DFT results

We ran SevenNet-0 (machine-learned potential) on Nd2S2Te (P-3m1) and found that its lowest zone-center optical phonon frequency (negative if imaginary) is 61.34 1/cm.

We ran rev-vdW-DF2 on H2SeO4 (P212121) (ε_[010] = -0.5%, uniaxial) and found that its m_e* is 0.64 mₑ.

We ran DFT (LDA) on W2GeSi3 (I41md) and found that its cell volume per atom is 14 Å^3/atom.

When Y2Sc3N5 (C2/m) is calculated with DFT-PBE, the shortest Sc–neighbor distance in the first coordination shell is 2.259 Å and the maximum first-shell Sc–neighbour separation r_max is 2.351 Å.

We ran DFT-PBE on ordered GeS0.25Se0.25Te0.5 (C2/m) and found that its computed band-gap energy is 0.3 eV.

We ran LDA (VWN) on Fe3PtPd2 (P4/mmm) and found that its computed band-gap energy is 0.0 eV.

We ran PET-MAD-S 1.6 (machine-learned potential) on HfTiNbN3 (P3m1) and found that its cell volume per atom is 11 Å^3/atom.

We ran PET-MAD-S 1.6 (machine-learned potential) on Sb4GaVS10 (Cm) and found that its Hill shear modulus is 13.71 GPa, its Hill-averaged Young's modulus is 34.83 GPa, its VRH Poisson's ratio is 0.270, its speed of sound (longitudinal, polycrystalline) is 3.353 km s⁻¹, its v_t (polycrystal) is 1.881 km s⁻¹ and its θ_D from elastic constants is 213.5 K.

We ran PBE+U on K4MgCo3F12 (C2) and found that its magnetization M is 0.1 μB per atom.

We ran DFT (LDA) on Ti3WSi8 (Cm) and found that its density of states within about 0.4 eV of the Fermi energy is 0.424 states/eV per atom.

When Pd8In3Bi (P-6m2) (at the lattice parameters of Ni8In3Bi) is calculated with DFT-PBE, the mean distance to the closest neighbouring atom is 2.554 Å and the average first-shell bond length around the Pd site is 2.774 Å.

We ran PET-OMat-S (machine-learned potential) on ordered AlP0.5Sb0.5 (R3m) and found that its enthalpy of formation is -0.3 eV/atom.

We ran DFT-PBE on SrMgO2 (R-3m) (at a pressure of 4 GPa) and found that its elastic stiffness coefficient c33 is 250.5 GPa and its elastic stiffness coefficient c44 is 73.99 GPa.

We ran DFT-PBEsol on cubic double perovskite barium ferromolybdate (ε_[111] = +0.75%, uniaxial) and found that its density of states within about 0.2 eV of the Fermi energy is 0.193 states/eV per atom, its DOS spin polarization near E_F is -100 %, its highest spin moment of any atom is 3.693 μB, its E_strained − E_unstrained is 0.468 meV per atom and its σ_uniaxial (tensile > 0) is 1.723 GPa. Experimentally, unstrained Ba2FeMoO6 (Fm-3m) has an ordered moment of 4.1 μB (for Fe, 10 K, neutron powder diffraction).

When SnZn3Se2Te2 (Pm) is calculated with rev-vdW-DF2, the enthalpy of formation is -0.3 eV/atom.

When Ge3Si (P2/m) is calculated with PET-OMat-S (machine-learned potential), the cell volume per atom is 23 Å^3/atom.

We ran DFT-r2SCAN on cubic strontium titanium oxide and found that its cell volume per atom is 12 Å^3/atom. Experiment gives SrTiO3 (Pm-3m) a volume of 11.91 Å³/atom (diffraction).

When rutile-type zirconium oxide (+3.6% biaxial strain parallel to (001), zero out-of-plane strain) is calculated with rigid-ion Morse (force field), the lowest zone-center optical phonon frequency (negative if imaginary) is 197.8 1/cm.

We ran DFT-PBEsol on ordered In0.5Al0.5Sb (P-4m2) and found that its enthalpy of formation is -0.1 eV/atom.

When dimanganese phosphide (Mn2P) (P-62m) (without spin polarization) is calculated with DFT-PBEsol, the cell volume per atom is 11 Å^3/atom. Experimentally, Mn2P (P-62m) has a volume of 12.26 Å³/atom (diffraction).

When AlBN2 (Cm) ((100) biaxial strain, ε = -0.8%) is calculated with DFT-PBEsol, the computed band-gap energy is 2.9 eV.

When titanium orthosilicate (TiSiO4) (F-43m) is calculated with DFT-r2SCAN, the K_0 is 122 GPa.

When BiNi3F12 (Im-3m) is calculated with DFT-r2SCAN, the computed lowest unoccupied minus highest occupied band energy on the Brillouin-zone sampling grid (can exceed the band gap, 0 if smaller than 0.1 eV) is 0.00 eV.

We ran DFT-r2SCAN on a sheet of copper(II) telluride (CuTe) (ε_biax = +4.5% in plane) and found that its computed band-gap energy is 0.0 eV.